PET-OMat-S (machine-learned potential) predicts that the neutral He(i) defect in RbGeVCl6 (space group P312) (27-atom cell, from the pure elements) has an E_form of 0.1 eV.

LDA gives Cu3AsSe4 (space group Pmn2_1) (remark: doubtful: it includes the strain energy of another functional's geometry) a formation energy from the elements of -0.1 eV atom⁻¹. As measured, Cu3AsSe4 (I-42m) has a formation enthalpy of -146.3 kJ/mol, or -0.1895 eV/atom (powder, 298 K, EMF).

SevenNet-l3i5 (machine-learned potential) gives the InGa4As5(100) surface (space group I-4m2) (6.1 Å film) a surface energy γ of 0.5 J/m².

PET-MAD-S 1.6 (machine-learned potential) predicts that RuPdSi4 (space group R-3m) has a K_0 of 146 GPa.

r2SCAN gives Mg2Pt4AlGa3 (space group Fmm2) a density of 10.61 g/cm3, an average nearest-neighbor distance ⟨d_NN⟩ of 2.583 angstrom, a unit-cell parameter b of 8.578 angstrom, a mean interatomic distance between gallium and its 4 nearest neighbouring atoms of 2.586 angstrom and a mean interatomic distance between aluminum and its 4 nearest neighbouring atoms of 2.575 angstrom.

PET-OMat-S (machine-learned potential) gives the (0001) surface of ZrZn3 (space group P63/mmc) (10.8 Å film) a surface energy γ of 1.4 J/m².

r2SCAN gives a (001)-oriented film of calcium ruthenium trioxide (about 8 Å thick, with S for the outermost O) a density of electronic states g(E) within roughly 0.2 eV on either side of the Fermi level of 0.278 states/eV per atom, a spin polarization P close to the Fermi level of -81.28 % and a largest on-site spin moment of 1.001 μB.

LDA predicts that Ag2Cu4BiAsSe8 (space group Amm2) has a density of electronic states g(E) within roughly 0.4 eV on either side of the Fermi level of 0.475 states/eV per atom.

evGW@r2SCAN predicts that Sb2Te2Se3 (space group C2/m) (remark: doubtful) has a calculated VBM–CBM gap of 0.6 eV.

HSE06+D3(BJ) predicts that the Tl(In) defect in InGaSe2 (space group Pmma) (1 in 8) (remark: doubtful: it includes the strain energy of another functional's geometry) has an energy of substitution of 0.8 eV.

HSE06 predicts that the Se(O) defect (site 2 of 3) in HgZn3O4 (space group Pmn2_1) (1 in 16) (remark: doubtful: it includes the strain energy of another functional's geometry) has an energy of substitution of 1.7 eV.

PBEsol gives the (010) surface of Au3Sn2 (space group Fdd2) (3.5 Å film) a surface energy γ of 0.7 J/m².